An ultrathin sheet of CdI2-type hafnium diselenide (1 layer) was studied in GGA-PBE, where its electron affinity equals 4.95 eV.
Within PW91, the O_i^0 defect in Hf3CN2 (I4/mmm) (30-atom cell, from the pure elements) (remark: doubtful: it includes the strain energy of another functional's geometry) is found to have a formation energy of 0.23 eV.
Within GW (G0W0 from PBE), Pb2ZrTiO6 (Amm2) is found to have a computed band gap of 2.64 eV.
Within GGA-PBEsol, the (0001) Pt2Ga3 surface (P-3m1) (10.4 Å film) is found to have a work function of 4.29 eV.
An ultrathin sheet of boron arsenide (P6_3/mmc) (2 layers) was studied in r²SCAN, where its ionization potential equals 5.19 eV.
Within MEAM (force field), the (11-20) CoCu surface (P-6m2) (8.6 Å film) is found to have a surface energy of 1.69 J/m2.
Within GGA-PBE, the (110) zinc-blende indium(III) nitride surface (8.9 Å film) is found to have a mean distance to the nearest neighbour of 2.136 Å, a distance between the film's outermost nuclei of 7.234 Å and a shortest distance between two atoms of 2.078 Å.
The Se_Mo^0 defect in ordered W0.5Mo0.5SSe (P-6m2) (24-atom cell, from the pure elements) was studied in DFT-LDA (remark: doubtful: it includes the strain energy of another functional's geometry), where its formation energy equals 5.32 eV.
An ultrathin sheet of germanium monoselenide was studied in PW91, where its electron affinity equals 3.63 eV.
LiNiZn2 (Fm-3m) was studied in GGA-PBE, where its density of states within about 0.4 eV of the Fermi level equals 0.375 states/eV per atom.
Within GGA-PBEsol, the Al_Si defect in beta-silicon nitride (1 in 12) (remark: doubtful: the moment doesn't fit the electron count, so bands are partly filled on this k-mesh) is found to have a net spin moment of the cell of 0.775 μB and a largest spin moment on one atom of 0.141 μB.
Within HSE06@PBE, the (100) ordered PbS0.8Se0.2 surface (C2/m) (6.2 Å film) is found to have an electron affinity of 3.84 eV.
Within GGA-PBEsol, Nb4TaVC2N4 (Cm) is found to have a volume of 10.5 Å³/atom.
The In_Zn defect in ordered Zn0.25Cd0.75O (P-43m) (1 in 4) was studied in PBE+D3(BJ) (remark: doubtful), where its substitution energy equals -0.44 eV.
Within PBE+D3(BJ), HfVS4 (P2/m) is found to have a lattice constant a of 5.583 Å, a lattice constant b of 3.416 Å, a lattice constant c of 5.934 Å, a density of 5.248 g/cm³, a mean distance to the nearest neighbour of 2.416 Å and a β of the conventional cell of 90.14 °.
Measurements on CuSe (P63/mmc) find a formation enthalpy of -33.5 kJ/mol (powder, 298.15 K, EMF). Within revPBE+D3(BJ), copper monoselenide (P4/nmm) (remark: doubtful: it includes the strain energy of another functional's geometry) is found to have a formation energy of 0.02 eV/atom.